Calculated properties

Formula; Symmetry; Case; lab value; Theory; Remark; Result
molybdenum monoarsenide; P6_3/mmc; -; -; PBE; -; density of states within about 0.4 eV of the Fermi level 0.532 states/eV per atom
HTT lanthanum cuprate; -; (001) plane strained biaxially by +1%; unstrained La2CuO4 (Cmce): volume = 13.58 Å³/atom (diffraction); PBE; -; volume 13.9 Å³ per atom
Hg2STe; P3m1; +1% biaxial strain in the (0001) plane, other dimensions held; -; PBE; -; calculated band gap 0.00 eV
HfNb3C4; Pmmn; -; -; PBEsol; -; density of states within about 0.4 eV of the Fermi level 0.442 states/eV per atom
ReSSe; P-6m2; -; -; PBE+D3(BJ); -; "lattice constant a 3.176 Å; lattice constant c 12.32 Å; density 9.168 g/cm³; mean distance to the nearest neighbour 2.466 Å"
TaNbO5; P2_1/m; (001) plane strained biaxially by -1.5%; -; PBEsol; -; volume 13.6 Å³ per atom
NbReB; Fmmm; -; -; SevenNet-l3i5 (machine-learned potential); -; bulk modulus 315 GPa
Ga3Al5N8; P3m1; P3m1 order with 12% unlike pairs; -; PBEsol; -; volume 10.8 Å³ per atom
cotunnite (PbCl2); Pnma; -; density = 5.9 g/cm³ (orthorhombic, 298 K), a = 7.605 Å (compiled crystal data, on the paper's own axes); PBEsol; -; "density 6.037 g/cm³; mean distance to the nearest neighbour 2.846 Å; lattice constant a 7.535 Å; lattice constant b 4.481 Å; lattice constant c 9.061 Å; mean distance from the Cl site to its first shell of neighbours 2.958 Å"
In2PAs; P-4m2; (001) plane strained biaxially by -1.2%; -; GW (G0W0 from PBE); -; calculated band gap 0.62 eV
double perovskite strontium magnesium tungstate; I4/m; (001) plane strained biaxially by -1%; -; PBE; doubtful; hole mass (harmonic mean over directions) 2.047 m_e
MgZnO2; Pmn2_1; (001) biaxial strain, ε∥ = +2%, ε⊥ = 0; -; PET-OMAD-S (machine-learned potential); -; "energy relative to the unstrained cell 8.647 meV/atom; mean in-plane stress, positive in tension 5.585 GPa"
InGa2P2Sb; P3m1; -; -; PBE; -; density of states within about 0.2 eV of the Fermi level 0.128 states/eV per atom
Ga4PAs3; Pmm2; -; -; GFN1-xTB (tight binding); -; volume 23.6 Å³ per atom
GeSi5; Imm2; -; -; r2SCAN; -; longest distance from Ge to its first shell of neighbours 2.403 Å
BaCaPb2O6; P4/mmm; -; -; PBEsol; -; volume 15.3 Å³ per atom
ilmenite-type zinc metasilicate; R-3; -; -; PET-OMat-S (machine-learned potential); -; "shear modulus (Hill average) 59.68 GPa; Young's modulus (Hill average) 161.3 GPa; elastic constant C11 399.7 GPa; elastic constant C12 146.5 GPa; elastic constant C13 79.81 GPa; elastic constant C33 270.6 GPa"
HfTiN2O; Cm; +3.38% shear strain between [100] and [010]; -; PBEsol; -; shear stress 3.784 GPa
TiMoSe3Te; P3m1; with the lattice vectors of WMoSe3Te; -; PBE+D3(BJ); -; "mean distance to the nearest neighbour 2.559 Å; mean distance from the Ti site to its 6 nearest neighbours 2.534 Å"
SnSi2O6; C2; -; -; PBEsol; -; energy of formation -2.37 eV per atom
InScAl2O6; P21/c; -0.5% biaxial strain in the (001) plane; -; r2SCAN; -; "energy relative to the unstrained cell 0.506 meV/atom; mean in-plane stress, positive in tension -1.512 GPa"
CdZn5Se6; P3m1; with the lattice vectors of CdZn5S6; -; LDA; -; "mean distance to the nearest neighbour 2.311 Å; mean distance from the Se site to its 4 nearest neighbours 2.330 Å"
Au3Pd5Sn8; Pm; -; -; PBEsol; -; density of states within about 0.4 eV of the Fermi level 0.386 states/eV per atom
FePt2Cu; P4/mmm; -; -; PBE; not the ground state; "density of states within about 0.2 eV of the Fermi level 0.739 states/eV per atom; mean Fermi velocity 3.709 10⁵ m/s; spin polarisation near the Fermi level -58.74 %; largest spin moment on one atom 3.082 μB"